With optB88-vdW, we obtain for CrB-type GeY a DOS within ~0.2 eV of E$_{F}$ of 0.531 states/eV per atom and an average electron speed at the Fermi level of 4.434 10⁵ m/s.
With mBJ, we obtain for GeHfN$_{2}$O (Cc) (-1.5% biaxial strain in the (001) plane, other dimensions held) an electron band mass of 2.09 m_e.
With r²SCAN, we obtain for AlCuMg$_{2}$Se$_{4}$ (I$\bar{4}$2m) a bulk modulus K of 59 GPa.
Calculations on AsCl$_{3}$Hg$_{3}$ (Pm) with DFT-LDA yield a calculated smallest direct gap of 0.388 eV.
With r²SCAN, we obtain for HfCrRuAl (F-43m) a ΔE$_{f}$ of -0.6 eV atom⁻¹.
With GGA-PBEsol, we obtain for Ca$_{2}$O$_{8}$SnTi$_{2}$ (C2/m) (+3% uniaxial strain along [001], other dimensions held) a m$_{h}$* (harmonic average over directions) of 2.508 m_e and a uniaxial stress (+ tensile, − compressive) of 7.178 GPa.
Calculations on HfNb$_{2}$O$_{10}$W (P4) (at 10 GPa) with DFT-LDA yield an electron band mass of 1.57 m_e.
Calculations on molybdenum monophosphide (P6$_{3}$/mmc) (+1% biaxial strain in the (0001) plane) with DFT-LDA (remark: without LO-TO splitting) yield a highest-frequency Γ mode without LO–TO splitting of 467 1/cm. As measured, unstrained MoP (P-6m2) has a highest zone-centre phonon of 409 cm⁻¹ (single crystal, Raman at room temperature).